First-principles data

Sr2Mg4Bi3Sb [Amm2]; PET-OMAD-S (machine-learned potential); cell volume per atom 29.7 Å³ per atom
Pt₂TiS₂Se₄ [P3m1], at 2 GPa; r2SCAN+D3(BJ); cell volume per atom 19.8 Å³ per atom
AgMgLa [I4/mmm]; PET-MAD-S 1.6 (machine-learned potential) (remark: doubtful: it relaxed to a cell whose proportions differ from the given one's by over 8%); cell volume per atom 26.0 Å³ per atom
Zn₈S₆SeTe [R3m]; DFT-r2SCAN; cell volume per atom 21.0 Å³ per atom
cubic barium zirconate, -2% uniaxial strain along [001]; PET-MAD-S 1.6+D3(BJ) (machine-learned potential); cell volume per atom 14.5 Å³ per atom; vs experiment: unstrained BaZrO3 (Pm-3m): volume = 14.73 Å³/atom (diffraction)
CuPtCo [Imm2]; MACE-MPA-0 (machine-learned potential); cell volume per atom 13.0 Å³ per atom
MgYZn2In [F222]; r2SCAN+SOC; cell volume per atom 20.8 Å³ per atom
SnPt₂Zr₂Si [R3m]; PET-OMat-S (machine-learned potential); cell volume per atom 20.6 Å³ per atom
TaNb2W2Ru [Cmmm]; GAM; cell volume per atom 16.6 Å³ per atom
Mg₃CaSe₄ [Cm], -1.2% uniaxial strain along [010]; DFT-PBEsol; cell volume per atom 28.0 Å³ per atom
BaPdGe3 [I4mm]; DFT-HSE06; cell volume per atom 21.7 Å³ per atom
barium stannate (BaSnO₃) [R3̄c]; DFT-PBEsol; cell volume per atom 14.0 Å³ per atom; vs experiment: BaSnO3 (Pm-3m): volume = 13.87 Å³/atom (diffraction)
half-Heusler SnPdZr, +1% biaxial strain in the (111) plane; DFT-PBEsol; cell volume per atom 21.2 Å³ per atom; vs experiment: unstrained SnPdZr (F-43m): volume = 21.05 Å³/atom (diffraction)
zeta′-SnAu₅, +1.5% uniaxial strain along [0001]; CHGNet 0.3.0 (machine-learned potential); cell volume per atom 19.1 Å³ per atom; vs experiment: unstrained SnAu5 (R32): volume = 17.88 Å³/atom (diffraction)
AlPt₆Ge [I4̄2m]; DFT-PBEsol; cell volume per atom 14.8 Å³ per atom
PtTaS₃Se [P3m1]; SCAN+rVV10; cell volume per atom 19.8 Å³ per atom
GaNi₂Ta [Fm3̄m]; PET-OMAD-S (machine-learned potential); cell volume per atom 12.9 Å³ per atom; vs experiment: volume = 13.05 Å³/atom (diffraction)
InZn₂AgSe₄ [I4̄2m]; PBEsol+D3(BJ); cell volume per atom 24.6 Å³ per atom
Pt₂TiS₃Se₃ [Cm], -2.25% biaxial strain in the (001) plane; r2SCAN+D3(BJ); cell volume per atom 20.1 Å³ per atom
TiTaN₂ [P321]; DFT-PBEsol; cell volume per atom 10.7 Å³ per atom
Ga2AlN2Sb [Cm]; DFT-PBEsol; cell volume per atom 15.3 Å³ per atom
Na₂SeS [P6₃mc]; DFT-PBEsol; cell volume per atom 23.2 Å³ per atom
Ta2Au3 [P4/nmm]; BEEF-vdW; cell volume per atom 18.0 Å³ per atom
magnesium sulfate (MgSO₄) [I4̄], +0.5% uniaxial strain along [001]; DFT-HSE06; cell volume per atom 17.6 Å³ per atom; vs experiment: unstrained MgSO4 (Pnma): volume = 11.35 Å³/atom (293 K, diffraction)